At the LDA level, Mg5ZnSSe5 [R3] shows a c13 of 41.15 GPa, a c33 of 79.42 GPa, a c44 of 14.68 GPa, a Poisson's ratio νH in the Hill approximation of 0.368, an isotropic aggregate VP of 4.710 km/s and a transverse acoustic velocity vT in polycrystalline form of 2.151 km/s. At the rigid-ion Morse (force field) level, BaMg2Si2O7 [C2/c] (biaxially strained by +4.5% in the (001) plane) shows a mean atomic volume of 14.2 Å3/atom. When unstrained BaMg2Si2O7 (C2/c) is measured, the volume is 13.19 Å³/atom (diffraction). At the PBEsol+SOC level, FeV2InN [P4/mmm] shows a density of states within about 0.2 eV of the Fermi energy of 0.906 states/eV per atom, a maximum spin magnetic moment on a single atom of 1.753 μB and a maximum magnitude of the site-projected orbital moment of 0.078 μB. At the MACE-MPA-0 (machine-learned potential) level, UFe4Al8 [I4/mmm] shows a mean atomic volume of 14.6 Å3/atom.